Computed values

Task: estimate the HSE06+D3 result for monoclinic La$_{2}$O$_{2}$(SO$_{4}$) in C2/c, No. 15.
Answer: E$_{f}$ -2.9 eV per atom

Q: What does r2SCAN0 give for monoclinic FePS$_{3}$ in C2/m, No. 12?
A: The E$_{f}$ is -0.7 eV per atom.

Task: estimate the r2SCAN+D4 result for monoclinic CsSbS$_{2}$ in P2$_{1}$/c, No. 14.
Answer: E$_{f}$ -0.9 eV per atom

Q: What does DFT (PBEsol) give for orthorhombic K$_{3}$Cu$_{3}$Th$_{2}$S$_{7}$ in Cmcm, No. 63?
A: The E$_{f}$ is -1.3 eV per atom.

Task: estimate the DFT (r2SCAN) result for Heusler Rh$_{2}$MnGe.
Answer: E$_{f}$ -0.6 eV per atom

Measurements on YH2 (Fm-3m) find a formation enthalpy of -228 kJ/mol.
Q: What does RPA give for δ-YH2 in Fm-3m (on the r2SCAN structure)?
A: The E$_{f}$ is -0.8 eV per atom.

Experimentally, As2O5 (P212121) has a formation enthalpy of -915.9 kJ/mol, or -1.356 eV/atom (298 K).
Task: estimate the hybrid DFT (HSE06) result for orthorhombic As$_{2}$O$_{5}$ in P2$_{1}$2$_{1}$2$_{1}$, No. 19.
Answer: E$_{f}$ -1.1 eV per atom

In the lab, IrSb3 (Im-3) shows a formation enthalpy of -182 kJ/mol (powder, high-temperature direct synthesis calorimetry).
Task: estimate the PBE+D3 result for skutterudite IrSb$_{3}$.
Answer: E$_{f}$ -0.3 eV per atom

Q: What does vdW-DF-cx give for tetragonal PdPb$_{2}$ in I4/mcm, No. 140?
A: The E$_{f}$ is -0.2 eV per atom.

Q: What does r2SCAN-L give for c-Zr$_{3}$N$_{4}$ in I$\bar{4}$3d, No. 220?
A: The E$_{f}$ is -1.7 eV per atom.

Experiment gives CaCl2 (Pnnm) a formation enthalpy of -795.7 kJ/mol (298 K, experimental value from the JANAF tables).
Task: estimate the RPBE result for orthorhombic CaCl$_{2}$ in Pnnm, No. 58.
Answer: E$_{f}$ -2.4 eV per atom

Measurements on BaO (Fm-3m) find a formation enthalpy of -133 kcal/mol (291 K).
Task: estimate the DFT (LDA) result for rock-salt BaO in Fm-3m.
Answer: E$_{f}$ -2.8 eV per atom